Computed values

Task: estimate the DFT-PBE result for ruthenium metal.
Answer: mean density of states in a window of roughly ±0.2 eV centred on E_F 0.798 states/eV per atom and mean Fermi speed 6.562 10⁵ m/s

Task: estimate the DFT-PBE result for LiBeAs [P63/mmc].
Answer: θ_D from the mean sound velocity 436.2 K

Q: What does DFT-PBE give for GeSi3O8 [C2] (+0.5% biaxial strain in the (001) plane)?
A: The computed direct band gap is 4.639 eV.

Task: estimate the PBE+D3(BJ) result for CrN [I4/mmm] (on the lattice of MoN) (remark: doubtful).
Answer: mean nearest-neighbor separation 2.031 Å and average distance from the Cr site to its 4 nearest neighbors 2.031 Å

Q: What does MACE-MPA-0 (machine-learned potential) give for CoAl [P213]?
A: The lowest optical phonon frequency at Γ (imaginary shown as negative) is 134.1 1/cm.

Task: estimate the DFT-PBEsol result for a sheet of As.
Answer: ionization potential (IP) 4.44 eV

Q: What does DFT-PBE give for a sheet of SnPtS3Se (+6% uniaxial strain along a shortest lattice vector)?
A: The ΔE vs. the undeformed cell is 29.68 meV/atom and the 2D uniaxial stress σ (positive in tension) is 4.024 N/m.

Task: estimate the GFN1-xTB (tight binding) result for rock salt silver(I) bromide (biaxially strained by +1% in the (111) plane).
Answer: ΔE vs. the undeformed cell 0.433 meV/atom and average in-plane stress (tensile positive) 0.274 GPa

Q: What does DFT (LDA) give for TiZr2S6 [P-3m1, no. 164]?
A: The ΔE_f is -1.45 eV/atom.

Task: estimate the PBE+D3(BJ) result for ordered In0.75Ga0.25Se0.75S0.25 [P3m1, no. 156] (biaxially strained by +2% in the (0001) plane) (remark: doubtful: the gap is so narrow that the bands may be crossed or inverted).
Answer: computed direct band gap 0.155 eV

In experiments on unstrained SiO2 (C2221), the volume is 15.08 Å³/atom (diffraction).
Q: What does BKS (force field) give for orthorhombic tridymite (silicon dioxide) [C2221, no. 20] (biaxially strained by +2% in the (001) plane)?
A: The cell volume per atom is 15.5 Å^3/atom.

Task: estimate the DFT (LDA) result for PtCoFe [C2/m, no. 12] (biaxially strained by +2% in the (100) plane).
Answer: cell volume per atom 12.4 Å^3/atom